Computed values

rhombohedral InGaAs$_{2}$ (space group R$\bar{3}$m, #166), (0001)-plane biaxial strain: -1.6% / PBE+D4 / density of states within about 0.2 eV of the Fermi energy: 0.541 states/eV per atom / mean carrier speed at the Fermi energy: 7.731 10⁵ m/s / energy difference ΔE with respect to the unstrained lattice: 2.528 meV per atom / half-trace of the in-plane stress tensor (compression negative): -1.215 GPa
niobium diselenide (NbSe$_{2}$), nanosheet, in-plane ε$_{xx}$ = ε$_{yy}$ = +0.5% / DFT (PBEsol) / density of states within about 0.2 eV of the Fermi energy: 0.894 states/eV per atom / energy difference ΔE with respect to the unstrained lattice: 0.404 meV per atom / average in-plane stress σ$_{2D}$ (+ tensile, − compressive): 0.629 N/m
SnTiC2 (space group R-3m) / SCAN / density of states within about 0.2 eV of the Fermi energy: 0.169 states/eV per atom / mean carrier speed at the Fermi energy: 5.046 10⁵ m/s
rhombohedral Zr$_{2}$Si$_{3}$C$_{3}$Sn$_{2}$ (space group R3m, #160), fixed Ge$_{2}$Si$_{3}$C$_{3}$Sn$_{2}$ cell / DFT-LDA / density of states within about 0.2 eV of the Fermi energy: 0.353 states/eV per atom
cubic iron monosilicide (FeSi) (space group P2$_{1}$3, #198), fixed RuSi cell / DFT (PBE) / density of states within about 0.2 eV of the Fermi energy: 0.905 states/eV per atom / spin polarization near the Fermi level: -75.52 % / polycrystalline shear modulus in the Voigt-Reuss-Hill approximation: 61.20 GPa / E$_{VRH}$: 138.5 GPa / elastic constant C$_{11}$: 117.1 GPa / elastic constant C$_{12}$: 35.52 GPa; vs experimental value: unstrained FeSi (P213): shear modulus = 116.5 GPa (ultrasonic interferometry with synchrotron X-rays), Young's modulus = 312 GPa (polycrystal, 273 K, flexural resonance), C11 = 316.7 GPa (single crystal, 300 K), C12 = 113 GPa (single crystal, 300 K)
hexagonal HfFeB (space group P$\bar{6}$2m, #189) / DFT (PBE) / density of states within about 0.2 eV of the Fermi energy: 0.450 states/eV per atom
AgGaSeTe, nanosheet, fixed InGaSeTe cell / DFT (PBEsol) / density of states within about 0.2 eV of the Fermi energy: 0.583 states/eV per atom
rhombohedral TiCoNiSi$_{3}$ (space group R3m, #160), +2% equibiaxial strain in (0001), other strain components zero / DFT (PBE) / density of states within about 0.2 eV of the Fermi energy: 0.469 states/eV per atom / energy difference ΔE with respect to the unstrained lattice: 10.97 meV per atom / half-trace of the in-plane stress tensor (compression negative): 6.388 GPa
orthorhombic SrTaSn$_{2}$Si$_{2}$ (space group Amm2, #38) / DFT (PBE) / density of states within about 0.2 eV of the Fermi energy: 0.542 states/eV per atom
orthorhombic In$_{4}$N$_{3}$As (space group Amm2, #38), +2% equibiaxial strain in (010), other strain components zero / LAK / density of states within about 0.2 eV of the Fermi energy: 0.102 states/eV per atom
rock-salt tantalum carbide / r2SCAN meta-GGA / density of states within about 0.2 eV of the Fermi energy: 0.304 states/eV per atom / mean carrier speed at the Fermi energy: 9.960 10⁵ m/s
Hf2TiSe6 (space group P-3m1), +1.6% biaxial strain in the (11-20) plane / PBE+D3(BJ) (remark: doubtful) / density of states within about 0.2 eV of the Fermi energy: 0.134 states/eV per atom
B2 MgAu (space group Pm$\bar{3}$m, #221) / DFT (PBEsol) / density of states within about 0.2 eV of the Fermi energy: 0.281 states/eV per atom / mean carrier speed at the Fermi energy: 13.45 10⁵ m/s
monoclinic RuCd$_{2}$Al (space group Pm, #6), fixed NiCd$_{2}$Al cell / DFT (PBE) / density of states within about 0.2 eV of the Fermi energy: 0.767 states/eV per atom
Ga3Al (space group I4/mmm) / DFT (PBE) / density of states within about 0.2 eV of the Fermi energy: 0.414 states/eV per atom / mean carrier speed at the Fermi energy: 14.28 10⁵ m/s
tetragonal VWO$_{5}$ (space group I4mm, #107) / DFT (PBEsol) / density of states within about 0.2 eV of the Fermi energy: 0.313 states/eV per atom